Simulation summary

According to GW (G0W0@PBE), LiSbO2 [R-3m] has a theoretical minimum vertical band gap of 1.714 eV.
According to DFT (PBEsol), BaCaHfZrO₆ [Pmmm, orthorhombic] has an average electron effective mass of 0.48 m0.
According to MACE-MPA-0+D3(BJ) (machine-learned potential), ZnGa₂S₄ [R-3m, rhombohedral] has an average volume per atom of 20.0 Å³ per atom.
At the vdW-DF-cx level, γ-InSe [R3m, rhombohedral] shows a G_VRH of 14.62 GPa, an E_VRH of 37.32 GPa, a single-crystal elastic constant C11 of 62.68 GPa, a single-crystal elastic constant C12 of 20.40 GPa and a single-crystal elastic constant C13 of 15.14 GPa.
At the PBEsol+D3(BJ) level, In₄TeSe₂S [P3m1, trigonal] (remark: doubtful: the gap is so narrow that the bands may be crossed or inverted) shows a theoretical minimum vertical band gap of 0.091 eV.
At the BLYP level, Ga₃Al₃N₄As₂ [Pmm2, orthorhombic] shows an average volume per atom of 15.4 Å³ per atom.
At the DFT (PBEsol) level, In₆P₅As [C222, orthorhombic] shows an average electron effective mass of 0.03 m0.
At the DFT (PBEsol) level, Sr₂FeVO₆ [P4/mmm, tetragonal] (under 16 GPa) shows a unit-cell parameter a of 3.727 Å, a lattice parameter c of 7.358 Å, a mass density of 6.141 g/cm3, an average nearest-neighbour interatomic distance of 1.991 Å, a distance from oxygen to the closest atom in its first coordination shell of 1.817 Å and a distance from oxygen to the furthest atom in its first coordination sphere of 1.864 Å.
According to PET-OMAD-S (machine-learned potential), SnBi2Te4 [Fmmm] has an average volume per atom of 33.9 Å³ per atom.
At the r2SCAN meta-GGA level, Co₂InSb [P2₁, monoclinic] (-1.5% [001] uniaxial strain) shows a unit-cell parameter a of 4.989 Å, a b-axis lattice constant of 4.974 Å, a lattice parameter c of 4.942 Å, a mass density of 9.614 g/cm3, an average nearest-neighbour interatomic distance of 2.528 Å and a distance from cobalt to the closest atom in its first coordination shell of 2.500 Å.
According to DFT-LDA, Y₂GeHfO₇ [Cm, monoclinic] has a theoretical minimum vertical band gap of 4.134 eV.
Measurements on PbZrO3 (Pbam) find a volume of 14.27 Å³/atom (100 K, diffraction). At the revPBE level, cubic PbZrO3 [Pm-3m] shows an average volume per atom of 14.9 Å³ per atom.
According to DFT (PBEsol), gamma-SnF2 [P41212] (+4.5% uniaxial strain along [001]) has a ⟨ε⊥⟩ of -0.969 %.
At the HSE06@PBE level, Cs₂TlBiBr₆ [Fm-3m, cubic] (under biaxial strain of -0.8% in the (001) plane) shows a theoretical minimum vertical band gap of 2.138 eV.
Experiment gives Co2Ge (NiAs type, P63/mmc) at ambient pressure a = 3.917, c = 5.045 Å. Experiment gives Co2Ge (hexagonal, P63/mmc) at ambient pressure a density of 8.91 g/cm³. At the r2SCAN meta-GGA level, hexagonal Co2Ge [P63/mmc] (at 4.5 GPa) shows a unit-cell parameter a of 3.934 Å, a lattice parameter c of 4.905 Å, a mass density of 9.622 g/cm3, an average nearest-neighbour interatomic distance of 2.332 Å and an average distance from the Co site to its first coordination shell of 2.524 Å.
According to SevenNet-0 (machine-learned potential), Sr₂SnNbO₆ [P4/mmm, tetragonal] has an average volume per atom of 14.0 Å³ per atom.
According to r2SCAN+D3(BJ), PI3 [R-3] has a theoretical minimum vertical band gap of 2.410 eV.
According to DFT (PBEsol), LaLuO₃ [P3m1, trigonal] has a single-crystal elastic constant C13 of 90.56 GPa, a single-crystal elastic constant C33 of 156.3 GPa, a single-crystal elastic constant C44 of 71.02 GPa, a Hill-averaged Poisson ratio of 0.390, a vL (polycrystal) of 4.609 km/s and a polycrystalline transverse sound velocity of 1.957 km/s.
According to DFT-LDA, perovskite KFeF₃ (remark: not the ground state) has a net magnetic moment μ of 0.00 Bohr magnetons per atom.
At the HSEsol level, BaSrHfTiO₆ [F-43m, cubic] shows a theoretical minimum vertical band gap of 3.984 eV.
According to r2SCAN meta-GGA, TaVN₂ [Imm2, orthorhombic] (fixed TaNbN₂ cell) has an average nearest-neighbour interatomic distance of 2.197 Å and a mean V-site bond distance (CN = 6) of 2.228 Å.
According to MACE-MPA-0 (machine-learned potential), TaVCSn [Pmm2] (at 10 GPa) has an average volume per atom of 15.9 Å³ per atom.
At the PET-MAD-S 1.6 (machine-learned potential) level, ordered Ga₀.₅In₀.₅N [Pmc2₁, orthorhombic] (ordered, space group Pm, 67% unlike pairs) shows an average volume per atom of 13.3 Å³ per atom.
According to DFT (PBE), Ta2WGe6 [C222] (-3% uniaxial strain along [100]) has an electronic density of states near the Fermi level (within about 0.2 eV) of 0.314 states/eV per atom, an E_strained − E_unstrained of 12.43 meV/atom and a uniaxial stress (tension positive) of -8.268 GPa.
According to PW91, Ga4AlAs5 [Cm] (-1% uniaxial strain along [010]) has an average electron effective mass of 0.03 m0.
According to DFT (PBEsol), Li₂Mg₄CoAu [R-3m, rhombohedral] (under uniaxial strain of +2.4% in the [0001] direction, other dimensions fixed) has an average nearest-neighbour interatomic distance of 2.743 Å, a distance from lithium to the closest atom in its first coordination shell of 2.734 Å and a distance from lithium to the furthest atom in its first coordination sphere of 3.229 Å.
In experiments on BaZrO3 (cubic perovskite, Pm-3m) at ambient pressure, the smallest direct gap is 4.86 eV (UV-visible transmittance). According to HSE06 hybrid DFT, cubic BaZrO3 [Pm-3m] (at 3 GPa) has a theoretical minimum vertical band gap of 4.954 eV.
At the Stillinger-Weber (force field) level, Zn₃HgS₂Se₂ [Pmm2, orthorhombic] (remark: without LO-TO splitting) shows a highest optical phonon frequency at Γ of 435 cm^-1.
At the r2SCAN meta-GGA level, ordered Ge₀.₅Si₄.₅C₂ [Cm, monoclinic] (under biaxial strain of +1.5% in the (100) plane) shows a unit-cell parameter a of 14.96 Å, a b-axis lattice constant of 3.444 Å, a lattice parameter c of 8.584 Å, a mass density of 3.048 g/cm3, an average nearest-neighbour interatomic distance of 1.975 Å and a distance from carbon to the closest atom in its first coordination shell of 1.906 Å.
At the PBE+D3 level, Sb2S2Te [I4/mmm] (at 3 GPa) shows an average volume per atom of 24.7 Å³ per atom.
At the PW91 level, Cu₃NbSe₃S [R3m, rhombohedral] shows a theoretical bandgap of 1.38 eV.
According to MACE-MPA-0 (machine-learned potential), Bi₂MnFeO₆ [R3, rhombohedral] (under biaxial strain of -1% in the (0001) plane) has an average volume per atom of 12.8 Å³ per atom.